1. YGe3 in Cmcm, (150) surface: DFT (r2SCAN) surface energy 0.96 J/m2
2. Sc2Ge2O7 in Fd-3m: G0W0@r²SCAN calculated excess of the least direct gap over the band gap by G0W0, before the exciton 0.10 eV
3. Ca2Ac in P-3m1: DFT (r2SCAN) density 3.88 g/cm³, cohesive energy 2.54 eV/atom
4. Y2MnIr3 in P63/mmc: DFT (r2SCAN) density 12.59 g/cm³, energy above competing phases 18 meV/atom, cohesive energy 6.28 eV/atom, states at Fermi level 0.65 per eV per atom
5. Sc4ZrN4 in I4/m: r²SCAN+rVV10 volume 12.8 Å³/atom
6. Sc9Al3O2 in P-3m1: r²SCAN+rVV10 bulk modulus 93 GPa
7. Sc4TaRu5 in P4/mmm, (110) surface plane: r²SCAN+rVV10 surface energy 2.54 J/m2
8. Ta3GaC in Cmcm: r²SCAN, at 300 K with vibrations volume at 300 K with vibrations by r2SCAN 14.69 Å³ per atom
9. cadmoindite (CdIn2S4): HISS calculated band gap by HISS 2.75 eV, calculated excess of the least direct gap over the band gap by HISS 0.13 eV; vs measured: band gap = 2.3 eV (spinel)
10. NiSn3 in P63/m: r²SCAN+rVV10 volume 21.4 Å³/atom
11. ordered Ta0.5Nb0.5 in Cmmm, (100) surface plane: DFT (r2SCAN) (remark: on (100), C next to Ta, H to Nb and Ta) barrier to splitting gaseous CH4 in r2SCAN 0.624 eV, barrier to splitting adsorbed CH4 in r2SCAN 0.74 eV, transition-state energy for splitting CH4 in r2SCAN 0.62 eV
12. WRu2 in Cmcm, neutral W vacancy, W-rich: DFT (r2SCAN) formation energy 2.65 eV
13. Zn3BeSe4 in I-42m: a search for surface states (r²SCAN) (remark: may differ on a face or cut of like energy) calculated semilocal surface band gap 2.46 eV
14. NiAuIn in Imma, (010) surface plane, no spin: DFT (r2SCAN) surface energy 1.19 J/m2
15. ordered Sn0.5Ge0.5Te in Pm, Ag in an interstitial position: the study of a defect (r²SCAN+rVV10, against HSE06's band edges) defect's formation energy in mid-gap, under the growth that favours it 1.33 eV, interstitial's formation energy in mid-gap, from its element 1.20 eV
16. Ti4N5 in I4/m, interstitial O: DFT (r2SCAN) volume that one added O atom takes up 8.1 Å³, change of the cell's net moment with one O atom added 0.00 μB
17. Th3TlC in Pm-3m, (210) surface: r²SCAN+rVV10 surface energy 1.50 J/m2
18. HgBeTe2 in I-42d, As replacing Te: the study of a defect (r²SCAN+rVV10, against HSE06's band edges) defect's formation energy in mid-gap, under the growth that favours it 0.06 eV
19. Pb24O23Te in Amm2: HSE06+D3 net magnetic moment 0.00 μB/atom
20. Mn3SnC in Pm-3m: DFT (r2SCAN) density 7.13 g/cm³, energy above competing phases -28 meV/atom, cohesive energy 4.19 eV/atom, states at Fermi level 0.76 per eV per atom
21. Hg2SnSiP4 in I-4: hybrid DFT (HSE06) formation energy -0.08 eV/atom
22. ZrVFe in Amm2, (001) surface plane: DFT (r2SCAN) surface energy 2.21 J/m2
23. Ba7TiN6 in Pbcn: r²SCAN+rVV10 calculated band gap 1.61 eV
24. SrZrSi2O7 in P21/c: an estimate of Ce³⁺'s light (r²SCAN+U ΔSCF and a learned potential's force constants) estimated Stokes shift of Ce³⁺ 0.20 eV, estimated width of each of Ce³⁺'s two emission bands at 300 K 182 meV
25. BiZn2VO6 in Pnma: hybrid DFT (HSE06) calculated band gap 4.13 eV; vs measured: BiZn2VO6 (P-1): band gap = 2.4 eV (powder, diffuse reflectance)
26. Rb2HfF6 in P-3m1: DFT (r2SCAN) volume 17.1 Å³/atom; vs measured: volume = 17.43 Å³/atom (diffraction)
27. Zn2OS in I-42d, neutral Zn monovacancy: DFT (r2SCAN) change of the net moment by a vacancy 0.00 μB
28. Zn2Mn3O8 in P4332: DFT (r2SCAN) bulk modulus 163 GPa
29. Mn5Al in P2/m, (001) surface, slab: large: RPBE (remark: relaxed again to a volume 11% smaller than its try's) adsorption energy of C by RPBE 1.66 eV, adsorption energy of O by RPBE -1.17 eV, adsorption energy of C less that of O by RPBE 2.82 eV
30. Zr2Be17 in R-3m: r²SCAN+rVV10 density 3.13 g/cm³, energy above competing phases -26 meV/atom, cohesive energy 4.36 eV/atom, states at Fermi level 0.16 per eV per atom; vs measured: density = 3.081 g/cm³ (X-ray density)
31. CdAlSbSe in R3m: HSE06+D3 net magnetic moment 0.00 μB/atom
32. Mg8Ge7CAs12P4 in P1: r²SCANh volume 22.9 Å³/atom